Crystal	Symmetry	System	measured	Method	Remark	Result
diyttrium carbide electride	R-3m	+3% shear, axes [11-20] and [1-100]	-	HISS	-	minimum optical phonon frequency ω_min at the Γ point (imaginary modes negative) 129.3 1/cm
barium nickel oxide (Ba3NiO4)	I4/mmm	-	-	DFT (PBEsol)	-	formation enthalpy -2.16 eV atom⁻¹
Ti-Ni-Au compound Ti2NiAu	P4mm	biaxially strained by +2.4% in the (100) plane, cell otherwise fixed	-	DFT-LDA	-	electronic density of states near the Fermi level (within about 0.2 eV) 0.741 states/eV per atom; mean Fermi velocity ⟨vF⟩ 2.927 10⁵ m/s; strain energy 18.90 meV per atom; average in-plane normal stress (+ tensile, − compressive) 8.471 GPa
Ta-Au compound TaAu2	P6_3/mmc	-	-	DFT (PBEsol)	-	electronic density of states near the Fermi level (within about 0.2 eV) 0.627 states/eV per atom; Voigt–Reuss–Hill shear modulus 49.69 GPa; Young's modulus (Voigt–Reuss–Hill average) 138.1 GPa; C11 302.2 GPa; C12 208.4 GPa; C13 131.8 GPa
calcium magnesium silicide (CaMg3Si2)	Pn-3m	-	-	DFT (PBEsol)	-	formation enthalpy -0.18 eV atom⁻¹
ordered Cd0.8Mg0.2Se0.4Te0.6	Imm2	-	-	r²SCAN0	-	calculated band gap Eg 2.59 eV
magnesium germanium nitride	R3m	-	-	HSE06 hybrid DFT	-	average volume per atom 11.8 Å3/atom
Hf2C	P-3m1	on the lattice of Ta2C	-	HSE06 hybrid DFT	-	calculated band gap Eg 0.00 eV
GaAl3PBi3	Cm	-	-	DFT-LDA	-	formation enthalpy -0.02 eV atom⁻¹
ordered In0.5Al0.25Ga0.25Se	I-42m	using the In2AlGaTe4 cell parameters	-	HSE06 hybrid DFT	-	minimum optical phonon frequency ω_min at the Γ point (imaginary modes negative) -48.14 1/cm
ordered Rb0.5K0.5CaAs	P4mm	-	-	PET-OMat-S (machine-learned potential)	-	average volume per atom 35.0 Å3/atom
Cs2K2H3Br	Pmmm	-	-	PET-MAD-S 1.6 (machine-learned potential)	-	bulk modulus B 12 GPa
Fe2CuPt	P4/mmm	-	-	PBEsol+DMFT	-	calculated band gap Eg 0.00 eV
Al2AsSb	P3m1	-3.6% biaxial strain in the (10-10) plane	-	HSE06 hybrid DFT	-	calculated band gap Eg 0.58 eV
Zr-Mo compound Zr3Mo	P4/nmm	-	-	HSE06 hybrid DFT	doubtful	electronic density of states near the Fermi level (within about 0.2 eV) 1.146 states/eV per atom
Ta3NbW2Ru2	Pmm2	-	-	r2SCAN meta-GGA	-	formation enthalpy -0.30 eV atom⁻¹
CdBe2S2Se	Imm2	ε = +1.6% along [100], all other strain components zero	-	r2SCAN meta-GGA	-	minimum optical phonon frequency ω_min at the Γ point (imaginary modes negative) 87.55 1/cm; mean clamped-ion dielectric constant 5.535; long-wavelength index of refraction (isotropic average) 2.353
CaFeS2O8	C2/m	-	-	HSE06 hybrid DFT	-	net spin moment 0.33 μB per atom
In7P5As2	R3m	-	-	SCAN+rVV10	-	electron band mass 0.04 m_0
rock-salt MgSe	Fm-3m	-	MgSe (zincblende, F-43m): band gap = 4.0 eV	HSE06 hybrid DFT	-	calculated band gap Eg 2.66 eV
manganese iron silicide (Mn2FeSi)	P4/mmm	-	-	DFT-LDA	-	net spin moment 0.70 μB per atom
Cd2HgSe2Te	P3m1	-	-	PET-MAD-S 1.6 (machine-learned potential)	-	minimum optical phonon frequency ω_min at the Γ point (imaginary modes negative) 23.47 1/cm; orientation-averaged phonon thermal conductivity at 300 K 1.111 W m⁻¹ K⁻¹; κ_lat ⊥ c at 300 K 1.247 W m⁻¹ K⁻¹; κL along the c axis at 300 K 0.840 W m⁻¹ K⁻¹; isotopically pure lattice thermal conductivity κ_pure at 300 K, averaged over x, y and z 1.117 W m⁻¹ K⁻¹
Ba-Ni compound BaNi3	R-3m	+1% strain applied along the [0001] axis	-	DFT (PBEsol)	without LO-TO splitting	highest optical phonon frequency at Γ 274 1/cm
open-framework silicon (Si24)	-	+0.8% strain applied along the [010] axis	unstrained Si (diamond cubic, Fd-3m): highest zone-centre phonon = 520 cm⁻¹ (single crystal, micro-Raman)	DFT-LDA	without LO-TO splitting	highest optical phonon frequency at Γ 528 1/cm